Q: What does MACE-MPA-0 (machine-learned potential) give for Ag4Zn2SnSiO8 [P1] (-2.4% biaxial strain in the (100) plane)?
A: The volume is 14.3 A^3/atom.

Task: estimate the MACE-MPA-0 (machine-learned potential) result for monoclinic AgAu₃Pd₄V₄ [C2, no. 5] (-0.5% biaxial strain in the (001) plane).
Answer: volume 15.4 A^3/atom

Experimentally, SbTeU (P4/nmm) has a volume of 28.15 Å³/atom (diffraction).
Q: What does DFT (LDA) give for tetragonal SbTeU [P4/nmm, no. 129]?
A: The volume is 25.9 A^3/atom.

Q: What does DFT-PBEsol give for LuSeO3F [P-1]?
A: The volume is 15.5 A^3/atom.

In the lab, unstrained Al4C5Zr2 (R3m) shows a volume of 11.86 Å³/atom (diffraction).
Task: estimate the MACE-MPA-0 (machine-learned potential) result for rhombohedral Al₄C₅Zr₂ [R-3m, no. 166] (+1.5% biaxial strain in the (10-10) plane).
Answer: volume 12.4 A^3/atom

Task: estimate the DFT-PBEsol result for tetragonal GeMn₄SiV₂ [P4/mmm, no. 123] (P4/mmm order with 67% unlike pairs).
Answer: volume 11.3 A^3/atom

Task: estimate the DFT-PBEsol result for Ca2N2Br [C2/c] (-1% biaxial strain in the (010) plane).
Answer: volume 17.4 A^3/atom

Task: estimate the DFT-PBEsol result for rhombohedral Au₂Co₇Y₃ [R-3m, no. 166].
Answer: volume 15.1 A^3/atom